Computed values

| Crystal | Symmetry | Case | Functional | Remark | Result | measured |
|---|---|---|---|---|---|---|
| ordered InP0.4Sb0.6 | Cm | neutral Sb(In) defect (site 3 of 5), 40-atom cell, μi = μi(pure element) | AM05 | doubtful: it includes the strain energy of another functional's geometry | energy of formation 1.28 eV | - |
| MgZnS2 | Pmn21 | Al substituting for Zn, 1 in 16 | DFT (PBEsol) | doubtful | M_tot per cell 0.249 Bohr magnetons; maximum atom-resolved spin moment 0.020 Bohr magnetons | - |
| GdAgSi | P-62m | - | hybrid DFT (HSE06) | doubtful: it includes the strain energy of another functional's geometry | ΔEf -0.59 eV/atom | - |
| HfWSi2C4 | P3m1 | (11-20) surface plane, t_film = 8.0 Å | DFT (PBEsol) | - | DOS near EF (about ±0.2 eV) 0.171 states/eV per atom | - |
| Pb4SnS4Te | R3m | (11-20) surface plane, t_film = 8.5 Å | HSE03 | doubtful: the cells may differ in a second way, such as a distortion that only some of them made, so their differences needn't come from the stated change | CBM depth below vacuum 3.16 eV | - |
| CeCr2CSi2 | P4/mmm | - | hybrid DFT (HSE06) | - | DOS near EF (about ±0.4 eV) 0.525 states/eV per atom | - |
| ordered WS1.5Te0.5 | P2/m | neutral Te(W) defect (next to 5 S and 1 Te), calculated in a cell of 24 atoms | MGGAC | doubtful: the moment doesn't fit the electron count, so bands are partly filled on this k-mesh | calculated maximum gap around the Fermi energy 0.226 eV; calculated energy separation between the highest filled and lowest empty states 0.000 eV | - |
| V4Fe3Co | P4/mmm | neutral Va(Co) defect, calculated in a cell of 32 atoms | DFT (r2SCAN) | doubtful | DOS near EF (about ±0.4 eV) 0.932 states/eV per atom; electron spin polarization in an energy window around EF 33.14 %; M_tot per cell 16.12 Bohr magnetons; maximum atom-resolved spin moment 2.385 Bohr magnetons | - |
| MgHg2SeTe2 | Cm | (010) surface plane, t_film = 9.0 Å | PBEsol+D3 | doubtful: it includes the strain energy of another functional's geometry | surface energy 0.40 J m-2 | - |
| CoZn8 | P-62m | - | DFT (PBEsol) | - | total magnetic moment per atom 0.00 μB per atom | - |
| Ta2VCr | P4/mmm | - | RPA@r2SCAN | doubtful: it includes the strain energy of another functional's geometry | ΔH_mix relative to V3Cr (P4/mmm) and Ta3Cr (P4/mmm) 7.340 meV per atom | - |
| Ba2MgAl7 | P-4m2 | Ag(Mg) defect, substitution level 1/4 | hybrid DFT (HSE06) | - | DOS near EF (about ±0.4 eV) 0.248 states/eV per atom | - |
| BaOsF6 | R-3m | - | DFT (r2SCAN) | - | maximum atom-resolved spin moment 1.210 Bohr magnetons | - |
| LaYCu2Si2 | P-3m1 | - | DFT (PBEsol) | - | lowest ω_opt(Γ) (< 0 if imaginary) 90.45 cm-1 | - |
| tetragonal strontium titanate | I4/mcm | - | r2SCAN+rVV10 | - | calculated maximum gap around the Fermi energy 2.329 eV; calculated energy separation between the highest filled and lowest empty states 2.329 eV | band gap 3.25 eV (perovskite, single crystal, 8 K, time-gated photoluminescence) |
| Cu3Se2Cl2 | I213 | - | DFT (PBEsol) | - | DOS near EF (about ±0.4 eV) 0.838 states/eV per atom | - |
| In2B2As3Sb | Cm | neutral In-on-Sb antisite, 48-atom cell | N12 | - | DOS near EF (about ±0.4 eV) 0.147 states/eV per atom | - |
| Sb2STe2 | Pm | - | HSE06+D3 | - | mean layer spacing 10.05 Å | - |
| ordered SrPbSTe0.25Se0.75 | R3m | - | AM05 | doubtful: it includes the strain energy of another functional's geometry | ΔEf -1.22 eV/atom | - |
| Mg4AlSn | P4/mmm | Zn(Al) defect, substitution level 1/4 | vdW-DF-C09 | doubtful: it includes the strain energy of another functional's geometry | ΔE_sub -0.09 eV | - |
| Ca2MgAsSb | Cmc21 | Na(Ca) defect (9-fold site), substitution level 1/12 | DFT (r2SCAN) | - | a 4.318 Å; lattice constant b 16.69 Å; unit cell dimension c 7.773 Å; mean distance between the dopant and its 9 nearest neighbours 3.313 Å; relative change in volume per atom 0.186 % | - |
| Sc2CuGa2 | P4/mbm | - | HSEsol | - | DOS near EF (about ±0.4 eV) 0.495 states/eV per atom | - |
| In7As2Sb5 | P1 | Ga(In) defect (site 1 of 7), substitution level 1/14 | PET-OMat-S (machine-learned potential) | - | ΔE_sub -0.06 eV | - |
| RbNaIrF6 | P312 | neutral Na(i) defect, 27-atom cell, μi = μi(pure element) | DFT (r2SCAN) | doubtful | energy of formation -3.13 eV | - |